- hexagonal Al2InP3 [P6322, no. 182], -3.6% (10-10) biaxial strain: LDA cell volume per atom 16.7 Å3/atom
- cubic LiNbRhIn [F-43m, no. 216]: PET-OMat-S (machine-learned potential) cell volume per atom 16.0 Å3/atom
- MgLa3Y2 [P4/mmm]: rev-vdW-DF2 cell volume per atom 33.9 Å3/atom
- tetragonal BeAg2SiS4 [I-4, no. 82]: r2SCAN+SOC cell volume per atom 19.1 Å3/atom
- tetragonal RuCd2 [I4/mcm, no. 140]: HSE06 cell volume per atom 19.1 Å3/atom
- rhombohedral Ca2RhPt3 [R-3m, no. 166]: PBEsol cell volume per atom 18.0 Å3/atom
- tetragonal Zr4GaSi [I422, no. 97]: HSEsol+SOC cell volume per atom 19.4 Å3/atom
- monoclinic AuPS2 [Cm, no. 8], under uniaxial strain of +1.6% in the [001] direction: r2SCAN+D4 cell volume per atom 21.9 Å3/atom
- monoclinic InAl3GaPAs4 [Cm, no. 8]: PBEsol cell volume per atom 23.2 Å3/atom
- trigonal Pb3Zn3SeTe5 [P3m1, no. 156], under 1.5 GPa pressure: LDA cell volume per atom 31.1 Å3/atom
- Zr2SSe2Te [P3m1]: r2SCAN+D3(BJ) cell volume per atom 26.4 Å3/atom
- orthorhombic Zr3TiN2 [Amm2, no. 38]: PBEsol cell volume per atom 14.8 Å3/atom
- FeRhSi2 [P4/mmm]: MACE-MPA-0 (machine-learned potential) cell volume per atom 11.7 Å3/atom
- orthorhombic Ga2PSb [Pmc21, no. 26]: TM (remark: doubtful: the cell isn't fully relaxed) cell volume per atom 23.7 Å3/atom
- orthorhombic ScPt2Zn [Fmmm, no. 69]: HISS cell volume per atom 15.6 Å3/atom
- tetragonal MgAu2Al [P4/mmm, no. 123]: PBEsol cell volume per atom 16.6 Å3/atom
- monoclinic ZrTiTa4Mo6 [C2/m, no. 12]: PBEsol cell volume per atom 16.4 Å3/atom
- tetragonal MoAg2Cu [I4/mmm, no. 139]: MACE-MPA-0 (machine-learned potential) cell volume per atom 16.1 Å3/atom
- hexagonal Ti2CuAg3 [P-6m2, no. 187], +1.5% (11-20) biaxial strain: PBEsol cell volume per atom 15.8 Å3/atom
- tetragonal ScTiCu [P4/nmm, no. 129]: HSE06 cell volume per atom 17.5 Å3/atom
- orthorhombic Ta2Pd [Fmmm, no. 69]: PET-OMat-S (machine-learned potential) cell volume per atom 17.1 Å3/atom
- rutile VO2 [P42/mnm, no. 136]: HSE06 cell volume per atom 9.7 Å3/atom; vs measured: volume = 9.77 Å³/atom (diffraction)
- Pb3CdSe4 [C2/m]: LDA cell volume per atom 26.4 Å3/atom
- tetragonal Pd2AuCu3 [P4/mmm, no. 123]: r²SCAN cell volume per atom 13.6 Å3/atom